## orthorhombic Cu2LaBa2TlO7 in Pmm2, No. 25
r2SCAN results
volume: 15 Å³/atom

## orthorhombic Ba2AuAs (barium gold arsenide) in Amm2, No. 38
r2SCAN results
volume: 34 Å³/atom

## orthorhombic LaCo5P3 (lanthanum cobalt phosphide) in Cmcm, No. 63
r2SCAN results
volume: 13 Å³/atom

## Cs2HgBr4 in P21/c
r²SCAN+rVV10 results
volume: 39 Å³/atom
experiment: volume 40.00 Å³/atom (213 K, diffraction)

## V2IrB2 in Cmmm
r2SCAN results
volume: 10 Å³/atom

## monoclinic CsScTiO4 (cesium scandium titanium oxide) in P21/m, No. 11
r²SCAN+rVV10 results
volume: 16 Å³/atom

## orthorhombic Sb2O3 in Pccn, No. 56, NSP calculation
r²SCAN+rVV10 results
volume: 16 Å³/atom
experiment: Sb2O3 (Pccn): volume 16.50 Å³/atom (diffraction)

## Cs2AgBiI6 in Fm-3m
PBE results
volume: 46 Å³/atom

## GeNCl in Pmn21
r²SCAN+D4 results
volume: 19 Å³/atom

## orthorhombic NaCu2TaS4 (sodium copper tantalum sulfide) in Ama2, No. 40
PBE results
volume: 26 Å³/atom

## tetragonal CaCoSi (calcium cobalt silicide) in P4/nmm, No. 129
PBEsol results
volume: 18 Å³/atom

## tetragonal BaCaF4 (barium calcium fluoride) in I41/amd, No. 141
PBE results
volume: 17 Å³/atom

## rhombohedral YI3 (yttrium iodide) in R-3, No. 148
r²SCAN+rVV10 results
volume: 42 Å³/atom
experiment: volume 42.23 Å³/atom (293 K, diffraction)

## cubic Ce3AlCl3 (cerium aluminum chloride) in Pm-3m, No. 221
r2SCAN results
volume: 30 Å³/atom

## trigonal ReBi2O6Cl in P-3m1, No. 164
r²SCAN+rVV10 results
volume: 21 Å³/atom

## monoclinic Sc3CNF2 in P2/m, No. 10
r²SCAN+rVV10 results
volume: 12 Å³/atom

## trigonal Th2N2Se in P-3m1, No. 164
r2SCAN results
volume: 20 Å³/atom

## cubic intermetallic ZrRu2Be in Fm-3m, No. 225
r2SCAN results
volume: 14 Å³/atom

## tetragonal Mn2NiP2 (manganese nickel phosphide) in P-4m2, No. 115
r2SCAN results
volume: 14 Å³/atom

## V5O11 in P-1
r2SCAN results
volume: 13 Å³/atom

## M-TaNdO4
r2SCAN results
volume: 13 Å³/atom
experiment: volume 13.12 Å³/atom (diffraction)

## NaBaGdWO6 in F-43m
r2SCAN results
volume: 15 Å³/atom

## cubic intermetallic YPt2In in Fm-3m, No. 225
r2SCAN results
volume: 19 Å³/atom

## monoclinic AuTeI in P21/c, No. 14
r²SCAN+D4 results
volume: 34 Å³/atom
experiment: volume 32.36 Å³/atom (diffraction)